Formula & Space group & System & Functional & Remark & Result & expt. \\
\hline
Ca1 Mo2 O4 & I4_1/amd & - & LDA & - & theoretical VBM–CBM gap 0.00 eV & - \\
Ag2 F8 Mg1 & I422 & - & PBEsol & - & volume 12.9 Å³ per atom & - \\
C6H2B2Cl2Se4 & P-1 & - & mBEEF & doubtful: it includes the strain energy of another functional's geometry & ΔEf -0.17 eV per atom & - \\
hexagonal La2O3 & P-3m1 & - & PBEsol & - & volume 15.9 Å³ per atom & La2O3 (Ia-3): volume = 18.62 Å³/atom (diffraction) \\
ScHfN & P-6m2 & at 10 GPa & r2SCAN & - & a 3.104 Å; unit-cell parameter c 10.41 Å; crystal density 9.083 g/cc; average nearest-neighbor distance 2.334 Å; smallest first-neighbour distance of nitrogen 2.164 Å; longest center-to-vertex distance in the N coordination polyhedron 2.246 Å & - \\
cubic perovskite TlNiF3 & Pm-3m & (110) in-plane biaxial strain of +1% & r2SCAN & - & magnetic moment 0.00 μB per atom & unstrained TlNiF3 (6H, P63/mmc): saturation moment per atom = 0.084 μB (77 K) \\
Au3 Cu1 Ni2 Sn6 & P-31m & ordered P-31m structure with 67% unlike-atom pairs & vdW-DF-cx & - & N(E) within ~0.4 eV of EF 0.410 states/eV per atom & - \\
Li1 Na1 O6 Ta2 & R3 & ordered R3 structure with 46% unlike-atom pairs & SevenNet-l3i5+D3(BJ) (machine-learned potential) & - & volume 12.0 Å³ per atom & - \\